{"compound": "Sr2RuPbO6", "space_group": "P4/mmm", "method": "SevenNet-l3i5 (machine-learned potential)", "shear modulus (VRH average) [GPa]": 55.74, "E_VRH [GPa]": 145.2, "elastic constant C11 [GPa]": 248.0, "elastic constant C12 [GPa]": 69.64, "elastic constant C13 [GPa]": 62.59, "elastic constant C33 [GPa]": 219.0}
{"compound": "HfGeO4", "space_group": "I41/a", "method": "DFT (PBEsol)", "volume [Å³ per atom]": 10.2, "measured": "volume 10.34 Å³/atom (diffraction)"}
{"compound": "ordered Cs0.5K0.5Cl", "space_group": "R-3m", "system": "P = 6 GPa", "method": "DFT (PBEsol)", "a-axis lattice constant [angstrom]": 4.188, "density [g/cm^3]": 3.539, "mean nearest-neighbour distance [angstrom]": 2.996, "minimum first-shell distance around Cs [angstrom]": 3.205, "maximum first-shell Cs–neighbour separation r_max [angstrom]": 3.205, "volume change [%]": -19.69}
{"compound": "germanium selenide", "system": "2D sheet, fixed SnSe cell", "method": "MACE-MPA-0 (machine-learned potential)", "lowest zone-center optical phonon frequency (negative if imaginary) [1/cm]": 55.26}
{"compound": "Bi2EuO4Br", "space_group": "P4/mmm", "system": "(001) plane strained biaxially by -1.2%", "method": "DFT (PBE)", "maximum site-projected spin moment [Bohr magnetons]": 5.999, "strain energy E_s [meV/atom]": 3.617, "mean in-plane stress (negative in compression) [GPa]": -2.470}
{"compound": "Cu2InAlS4", "space_group": "P-3m1", "method": "DFT (PBEsol)", "elastic constant C33 [GPa]": 268.2, "elastic constant C44 [GPa]": 3.45, "Poisson's ratio ν_H in the Hill approximation": 0.391}
{"compound": "Ba3SSe2", "space_group": "P-6m2", "method": "PBE+D3", "shear modulus (VRH average) [GPa]": 20.69, "E_VRH [GPa]": 53.36, "elastic constant C11 [GPa]": 62.29, "elastic constant C12 [GPa]": 32.06, "elastic constant C13 [GPa]": 27.88}
{"compound": "Sr2ZrFeO6", "space_group": "Fm-3m", "method": "DFT (r2SCAN)", "density [g/cm^3]": 5.674}